Benchmark for Rb2Gd4Cu4S9 (C2/m)

Band gap
- measured: 1.94 eV (optical gap, at an unstated temperature, by diffuse reflectance)
- calculated, r2SCAN meta-GGA: 1.07 eV
- calculated, HSE06 hybrid DFT: 1.77 eV

Volume
- measured: 22.10 Å³/atom (diffraction)
- calculated, r2SCAN meta-GGA: 22.16 Å³/atom